DFT (PBEsol) run on AmO2 (Fm-3m), +1.5% biaxial strain in the (001) plane (remark: doubtful) finished: density of states within about 0.2 eV of the Fermi energy = 0.982 states/eV per atom, Fermi velocity averaged over the Fermi surface = 1.860 10⁵ m/s, spin polarization near EF = 100 %
r2SCAN+D3(BJ) run on rhombohedral ReTiS3Se (R3m) finished: density of states within about 0.2 eV of the Fermi energy = 0.492 states/eV per atom, spin polarization near EF = 60.61 %, Hill shear modulus = 24.97 GPa, Hill-averaged Young's modulus = 65.24 GPa, second-order elastic constant C11 = 141.7 GPa, second-order elastic constant C12 = 95.79 GPa
GFN1-xTB (tight binding) run on Ti3S5Se (R3) (remark: doubtful: it relaxed to a cell whose proportions differ from the given one's by over 8%) finished: density of states within about 0.2 eV of the Fermi energy = 1.864 states/eV per atom, second-order elastic constant C11 = 109.3 GPa, second-order elastic constant C12 = 24.09 GPa, second-order elastic constant C13 = 23.53 GPa, second-order elastic constant C33 = 76.87 GPa, second-order elastic constant C44 = -2.30 GPa
DFT-LDA run on tetragonal Sn4AuPt3Ba2 (P-4m2) finished: density of states within about 0.2 eV of the Fermi energy = 0.504 states/eV per atom
HSE06 hybrid DFT run on Zr4Nb5 (P-3m1), on the lattice of Ta4Nb5 finished: density of states within about 0.2 eV of the Fermi energy = 1.210 states/eV per atom
DFT (PBEsol) run on Ti2FeIr2PdTl2 (P-4m2) finished: density of states within about 0.2 eV of the Fermi energy = 0.451 states/eV per atom, Hill shear modulus = 70.59 GPa, Hill-averaged Young's modulus = 189.0 GPa, second-order elastic constant C11 = 247.8 GPa, second-order elastic constant C12 = 158.1 GPa, second-order elastic constant C13 = 171.1 GPa
HSE06 hybrid DFT run on cubic UAs (Pm-3m) finished: density of states within about 0.2 eV of the Fermi energy = 0.499 states/eV per atom, spin polarization near EF = 85.04 %, highest spin magnetic moment among all atomic sites = 2.540 μ_B [experimental value: UAs (Fm-3m): ordered moment = 2.25 μB (for U)]
r2SCAN meta-GGA run on Sr2IrBiO6 (P-1) (remark: not the ground state; doubtful) finished: density of states within about 0.2 eV of the Fermi energy = 0.315 states/eV per atom, spin polarization near EF = -97.49 %, highest spin magnetic moment among all atomic sites = 0.976 μ_B
DFT (PBEsol) run on Bi (Im-3m) finished: density of states within about 0.2 eV of the Fermi energy = 0.643 states/eV per atom, Fermi velocity averaged over the Fermi surface = 13.78 10⁵ m/s
r2SCAN meta-GGA run on rhombohedral CrVW3N5 (R3m), at 4.5 GPa (remark: not the ground state) finished: density of states within about 0.2 eV of the Fermi energy = 0.493 states/eV per atom, spin polarization near EF = 33.53 %, highest spin magnetic moment among all atomic sites = 2.781 μ_B
HISS run on tetragonal InIr4Ca2Ge3 (P-4m2), -1.2% uniaxial strain parallel to [001] finished: density of states within about 0.2 eV of the Fermi energy = 0.306 states/eV per atom, strain energy per atom = 0.470 meV per atom, uniaxial stress (+ tensile, − compressive) = -1.075 GPa
r2SCAN meta-GGA run on tetragonal Ni5Fe (P4/mmm) finished: density of states within about 0.2 eV of the Fermi energy = 0.949 states/eV per atom, spin polarization near EF = -69.83 %, highest spin magnetic moment among all atomic sites = 2.878 μ_B
GW (G0W0 from PBE) run on NbC2 (P6/mmm) finished: density of states within about 0.2 eV of the Fermi energy = 0.453 states/eV per atom, Fermi velocity averaged over the Fermi surface = 7.996 10⁵ m/s
optB88-vdW run on orthorhombic NiNbSi (Imma) finished: density of states within about 0.2 eV of the Fermi energy = 0.675 states/eV per atom
OFR2 run on ZrPd2NiSi4 (Pm) finished: density of states within about 0.2 eV of the Fermi energy = 0.372 states/eV per atom
rSCAN run on tetragonal WCs2Br4I2 (I4/mmm) (remark: doubtful: a missing or small moment may come from starting with too little spin, or none) finished: density of states within about 0.2 eV of the Fermi energy = 1.326 states/eV per atom
HSE06 hybrid DFT run on tetragonal InIr4Y2Ge3 (P-4m2) finished: density of states within about 0.2 eV of the Fermi energy = 0.459 states/eV per atom
DFT-LDA run on orthorhombic Sn2CdSe2Te (Fmm2), in the GeSn2Se2Te lattice finished: density of states within about 0.2 eV of the Fermi energy = 0.213 states/eV per atom
DFT (PBEsol) run on tetragonal PbFeSr2O6 (I4/m) (remark: not the ground state) finished: density of states within about 0.2 eV of the Fermi energy = 0.254 states/eV per atom, spin polarization near EF = -46.70 %, highest spin magnetic moment among all atomic sites = 2.509 μ_B
DFT (PBEsol) run on La2NiVO6 (R-3), at 1.5 GPa finished: density of states within about 0.2 eV of the Fermi energy = 0.489 states/eV per atom, spin polarization near EF = -99.91 %, highest spin magnetic moment among all atomic sites = 1.389 μ_B
DFT-LDA run on tetragonal Al3NiCo2 (P4/mmm) finished: density of states within about 0.2 eV of the Fermi energy = 0.593 states/eV per atom
HSE06 hybrid DFT run on IrSi (Pmmn), on the lattice of NiSi finished: density of states within about 0.2 eV of the Fermi energy = 0.495 states/eV per atom
DFT (PBEsol) run on Cr5Si (P-3m1), on the lattice of Fe5Si finished: density of states within about 0.2 eV of the Fermi energy = 0.731 states/eV per atom
r2SCAN meta-GGA run on 2H-TaSe2, -2.4% uniaxial strain parallel to [1-100] finished: density of states within about 0.2 eV of the Fermi energy = 0.762 states/eV per atom
WC run on tetragonal Sc2LaMg3 (P4/mmm) finished: density of states within about 0.2 eV of the Fermi energy = 1.141 states/eV per atom
HSE06 hybrid DFT run on Tl2AgSb (Amm2), at 2 GPa finished: density of states within about 0.2 eV of the Fermi energy = 0.239 states/eV per atom, Fermi velocity averaged over the Fermi surface = 9.499 10⁵ m/s
AM05 run on trigonal Sn2InAuCu (P3m1) finished: density of states within about 0.2 eV of the Fermi energy = 0.412 states/eV per atom
DFT-LDA run on rhombohedral MnTeS2 (R-3m) finished: density of states within about 0.2 eV of the Fermi energy = 0.657 states/eV per atom, Fermi velocity averaged over the Fermi surface = 3.889 10⁵ m/s, spin polarization near EF = -52.06 %, highest spin magnetic moment among all atomic sites = 1.859 μ_B, volumetric magnetocrystalline anisotropy Kmc (positive for easy axis, negative for easy plane) = -1.486 MJ/m³, orbital moment of the most magnetic element = 0.020 μ_B
r2SCAN meta-GGA run on tetragonal Zn2Au3Nb (P4/mmm) finished: density of states within about 0.2 eV of the Fermi energy = 0.387 states/eV per atom
MGGAC run on Ta2Ni7 (C2/m) finished: density of states within about 0.2 eV of the Fermi energy = 0.657 states/eV per atom
BEEF-vdW run on orthorhombic Co2TaY2 (Immm) finished: density of states within about 0.2 eV of the Fermi energy = 0.952 states/eV per atom
DFT (PBEsol) run on trigonal Hf3B2N (P-3m1), uniaxially strained by +2.4% along [0001], zero transverse strain finished: density of states within about 0.2 eV of the Fermi energy = 0.291 states/eV per atom, strain energy per atom = 8.064 meV per atom, uniaxial stress (+ tensile, − compressive) = 8.063 GPa